First-principles data

MnP-type IrSi in Pnma, (100) surface, 11.1 Å film | PBE | electron work function: 5.0 eV; vs measured: IrSi (Pnma): work function 5.08 eV (photoemission in UHV)